Mo4AlGeC2 (P-6m2)
functional: PBEsol
C$_{33}$: 359.0 GPa
C$_{44}$: 126.2 GPa
ν$_{H}$: 0.284
polycrystalline longitudinal elastic wave velocity v$_{l}$: 6.639 km s⁻¹
polycrystalline transverse sound velocity: 3.647 km s⁻¹
θ$_{D}$ from elastic constants: 514.0 K

Ag2CO3 (P21/m), +0.75% biaxial strain in the (010) plane
functional: PBEsol
V/N: 12.5 Å³/atom
expt.: unstrained Ag2CO3 (P21/m): volume = 12.57 Å³/atom (diffraction)

NaCaAs (F-43m)
functional: PBEsol
average high-frequency dielectric constant: 6.550
polarization-averaged long-wavelength refractive index: 2.559
n$_{e}$ − n$_{o}$: 0.000

BeCN$_{2}$ (I-4m2, no. 119)
functional: HSE06
computed smallest direct gap: 5.499 eV

HgAlSBr (P3m1, no. 156)
functional: LDA
bulk modulus B$_{0}$: 27 GPa

AuSn$_{2}$ (Pnnm, no. 58), (010) plane strained biaxially by +4.5%, remaining dimensions unchanged
functional: PET-OMat-S (machine-learned potential)
remark: doubtful: it relaxed to a cell whose proportions differ from the given one's by over 8%
frequency of the lowest Γ-point optical mode (negative values denote imaginary frequencies): 31.84 cm-1

ZrAgGa$_{2}$ (P4/mmm, no. 123), (001) in-plane biaxial strain of +1.5%
functional: HSE06
density of electronic states g(E) within roughly 0.2 eV on either side of the Fermi level: 0.287 states/eV per atom
average electron speed at the Fermi level: 7.778 10⁵ m/s
ΔE vs. the undeformed cell: 3.865 meV/atom
average in-plane stress (σ$_{xx}$ + σ$_{yy}$)/2 (tensile > 0): 2.410 GPa

Al$_{4}$NSb$_{3}$ (I-42m, no. 121)
functional: MACE-MPA-0 (machine-learned potential)
V/N: 23.4 Å³/atom